Computed values

tetragonal Ag1 Cl5 K4(100) surface (I4), 14.3 Å slab by HSE06 hybrid DFT → theoretical band gap 4.5 eV
zircon-type YbVO₄(100) surface, 10.5 Å slab by DFT (PBEsol) (remark: 4f levels left out) → theoretical band gap 2.6 eV [lab value: bulk YbVO4 (I41/amd): band gap 3.79 eV (optical absorption)]
Zn2Sn2PBiSb2 (C2) by DFT-LDA → theoretical band gap 0.0 eV
trigonal Ca3 Mg4 Y2(0001) surface (P3̄m1), 10.2 Å slab by HISS → theoretical band gap 0.0 eV
monoclinic ordered GaSe₀.₇₅S₀.₂₅ (C2/m), two-dimensional structure, 3 ML by HISS+SOC → theoretical band gap 2.6 eV
monoclinic Al3 As3 In1 P1 (Pm) by MS2 → theoretical band gap 1.4 eV
Fe9Se7S (F-43m) by SOGGA (remark: doubtful) → theoretical band gap 0.0 eV
ScAsS (P4/nmm), (100) surface, 9.1 Å film by HISS → theoretical band gap 0.0 eV
AgIn2Se3I (P1) by SCAN0 → theoretical band gap 2.2 eV
BaSr3O8 (Fmmm) by HSE06 hybrid DFT → theoretical band gap 4.2 eV
tetragonal La2 Mg5 Y1 (I4/mmm) by HSE06 hybrid DFT → theoretical band gap 0.0 eV
orthorhombic B1 N1 (Fmm2) by M06-SX → theoretical band gap 5.0 eV [lab value: B1 N1 (P63/mmc): optical gap 5.96 eV (luminescence excitation)]
cubic Au1 Cu1(110) surface (Pm3̄m), 6.5 Å slab by HSE06 hybrid DFT → theoretical band gap 0.0 eV
tetragonal Fe1 Ni1 Pd1 Pt1(100) surface (I4̄m2), 5.7 Å slab by HSE06 hybrid DFT → theoretical band gap 0.0 eV
orthorhombic Si3 Ti2 V1 (Amm2) by r2SCAN meta-GGA → theoretical band gap 0.0 eV
ZnTe (P6422), (11-20) surface, 11.4 Å film by r2SCAN+rVV10 → theoretical band gap 0.7 eV [lab value: bulk ZnTe (F-43m): band gap 2.39 eV (2 K)]
tetragonal F6 Ra1 Sr2 (I4/mmm) by HSE12 → theoretical band gap 8.6 eV
hexagonal Au2 Sn3 (P6₃/mmc) by r2SCAN meta-GGA → theoretical band gap 0.0 eV
monoclinic In2 La2 Pd1(110) surface (C2/m), 11.2 Å slab by r2SCAN meta-GGA → theoretical band gap 0.0 eV
CdMgZnO3 (Cmc21) by CAM-B3LYP → theoretical band gap 5.8 eV
Sn2GeSiO8 (P2/m) by GW (G0W0 from HSE06) → theoretical band gap 4.4 eV
O3-CoO₂, two-dimensional structure, number of layers: 1 by DFT-LDA → theoretical band gap 0.0 eV
PVS4 (C2/m), sheet, 2 layers by HSE12s (remark: doubtful) → theoretical band gap 1.2 eV
trigonal Ag1 Au1 Cu1 In1(112̄0) surface (P3m1), 8.9 Å slab by r2SCAN+SOC → theoretical band gap 0.0 eV